DFT results

We ran SOGGA on Au5Pd in P4/mmm, tetragonal and found that its energy of formation is -0.04 eV/atom.
We ran GGA-PBEsol on Zr2Pd3Ag in P4mm and found that its phonon-limited resistivity at 300 K is 9.8 μΩ cm.
When rhombohedral potassium metaniobate in R3m, rhombohedral is calculated with r²SCAN (remark: doubtful), the mean distance to the nearest neighbour is 2.067 Å and the mean distance from the Nb site to its 3 nearest neighbours is 1.893 Å.
When W2OF8 in C2/m (+3.6% biaxial strain in the (001) plane) is calculated with r²SCAN, the calculated band gap is 0.21 eV.
When SrLaPt2Sb2 in P-3m1, trigonal is calculated with OFR2, the volume is 25.8 Å³/atom.
We ran LDA on KRbH2F4 in I422 and found that its volume is 13.2 Å³/atom.
We ran SevenNet-0 (machine-learned potential) on ZrRuIrSi2 in I-4m2, tetragonal and found that its shear modulus (Hill average) is 25.82 GPa, its Young's modulus (Hill average) is 73.99 GPa, its elastic constant C11 is 230.0 GPa, its elastic constant C12 is 136.3 GPa, its elastic constant C13 is 160.1 GPa and its elastic constant C33 is 306.2 GPa.
As measured, Cs2O2 (Immm) has a formation enthalpy of -497.87 kJ/mol (298.15 K). When caesium peroxide in Cmce, orthorhombic is calculated with GGA-PBEsol, the energy of formation is -1.09 eV/atom.
We ran r²SCAN on AgCuSb in F-43m, cubic ((001) plane strained biaxially by -1.5%) (remark: without LO-TO splitting) and found that its top optical phonon is 182 cm-1.
We ran vdW-DF2 on AcCuOTe in P4/nmm and found that its energy of formation is -2.04 eV/atom.
We ran mTASK on copper zinc tin sulphide in I-4, tetragonal (uniaxial strain ∥ [001]: +3%) and found that its calculated smallest direct gap is 1.075 eV.
We ran HSE on ScIrCu6 in Fm-3m, cubic (remark: doubtful: it includes the strain energy of another functional's geometry) and found that its energy of formation is -0.03 eV/atom.
We ran r²SCAN on Al2In2AsSb3 in C2 and found that its mean distance from In to its 4 nearest neighbours is 2.786 Å and its mean distance from Al to its 4 nearest neighbours is 2.624 Å.
Experiment gives In3Al2P5 (alloy, P63mc) a band gap of 2.23 eV (nanostructure, 300 K, photoluminescence). When In3Al2P5 in R3m, rhombohedral is calculated with mTASK, the calculated smallest direct gap is 2.609 eV.
We ran GGA-PBEsol on Cd3HgSTe3 in Pm, monoclinic and found that its energy of formation is -0.34 eV/atom.
When Ge2SSe3 in Pm, monoclinic is calculated with r2SCAN+D3(BJ), the volume is 22.1 Å³/atom.
When CaAl2C2 in P-3m1, trigonal is calculated with TASK, the hole mass (harmonic mean over directions) is 0.488 m_e.
When HfMoSn2S8 in C2/m (+1.5% biaxial strain in the (010) plane) is calculated with r²SCAN, the lowest optical phonon at the zone centre (negative if imaginary) is -96.93 cm⁻¹.
We ran vdW-DF-cx on CaAgSb in F-43m (remark: without LO-TO splitting) and found that its top optical phonon is 186 cm-1.
We ran r²SCAN on InLaTe2 in R3m, rhombohedral and found that its density is 5.530 g/cm³, its mean distance to the nearest neighbour is 3.282 Å, its lattice constant a is 4.628 Å, its lattice constant c is 24.72 Å and its mean distance from the La site to its 6 nearest neighbours is 3.244 Å.
We ran rev-vdW-DF2 on Li3BiS4 in I-42m, tetragonal (remark: without LO-TO splitting) and found that its top optical phonon is 408 cm-1.
When LaLuAg2Cu2Zn6 in Imm2, orthorhombic is calculated with GGA-PBEsol, the density of states within about 0.4 eV of the Fermi level is 0.462 states/eV per atom.
When PdCuO2 in R-3m, rhombohedral is calculated with GGA-PBEsol, the lowest optical phonon at the zone centre (negative if imaginary) is 152.3 cm⁻¹.
We ran r²SCAN on Mg2GeZn2O5 in R3m, rhombohedral and found that its mean electron mass is 0.84 m_e.
We ran PET-MAD-S 1.6+D3(BJ) (machine-learned potential) on In4AlGaP2As4 in Cm, monoclinic ((001) plane strained biaxially by +0.75%) and found that its volume is 25.5 Å³/atom.
We ran GGA-PBEsol on YCoAl2 in Cmcm (on the lattice of YPdAl2) and found that its density of states within about 0.2 eV of the Fermi level is 0.832 states/eV per atom.
We ran BEEF-vdW on In4GaPAs4 in Imm2, orthorhombic (remark: without LO-TO splitting) and found that its top optical phonon is 298 cm-1.
When ZrTaZn4 in F-43m, cubic is calculated with MACE-MPA-0 (machine-learned potential), the energy of formation is -0.17 eV/atom.
When TaRuRh2 in P4/mmm, tetragonal is calculated with GGA-PBEsol (remark: without LO-TO splitting), the top optical phonon is 222 cm-1.
When NiPt5Fe2 in I4/mmm, tetragonal is calculated with HSE, the volume is 14.3 Å³/atom.
We ran HSE06+D3(BJ) on 4Hb-tantalum disulphide (+1% biaxial (0001) strain at constant perpendicular cell length) and found that its lowest optical phonon at the zone centre (negative if imaginary) is 25.28 cm⁻¹.
We ran SevenNet-l3i5 (machine-learned potential) on MoCo6Ga in P4/mmm and found that its volume is 11.5 Å³/atom.